Computed values

r2SCAN gives cubic strontium disilicide an average phonon wavenumber of 210 cm⁻¹, a Debye temperature from the mean phonon frequency of 403 K, a width of the widest forbidden frequency range between phonon bands of 0 cm⁻¹, a ZPE of 39.1 meV atom⁻¹ and a cv at 298 K of 0.469 kJ/(kg K). Experiment gives it a Debye temperature of 380 K (polycrystal, from elastic constants, quoted from Hashimoto et al.). r2SCAN predicts that tetragonal BaDy2PdO5 (P4/mbm) has a mean phonon frequency ⟨ω⟩ for Ba atoms of 102 cm⁻¹, a mean phonon frequency ⟨ω⟩ for Dy atoms of 138 cm⁻¹, a mean phonon frequency ⟨ω⟩ for Pd atoms of 216 cm⁻¹ and a mean phonon frequency ⟨ω⟩ for O atoms of 386 cm⁻¹. r2SCAN+rVV10 gives orthorhombic BaBAsS4 (Pnma) a mean phonon frequency ⟨ω⟩ for Ba atoms of 81 cm⁻¹, a mean phonon frequency ⟨ω⟩ for B atoms of 645 cm⁻¹, a mean phonon frequency ⟨ω⟩ for As atoms of 164 cm⁻¹ and a mean phonon frequency ⟨ω⟩ for S atoms of 241 cm⁻¹. r2SCAN predicts that triclinic La3(BO3)S3 (P-1) has a mean phonon frequency ⟨ω⟩ for La atoms of 120 cm⁻¹, a mean phonon frequency ⟨ω⟩ for B atoms of 885 cm⁻¹, a mean phonon frequency ⟨ω⟩ for O atoms of 456 cm⁻¹ and a mean phonon frequency ⟨ω⟩ for S atoms of 214 cm⁻¹.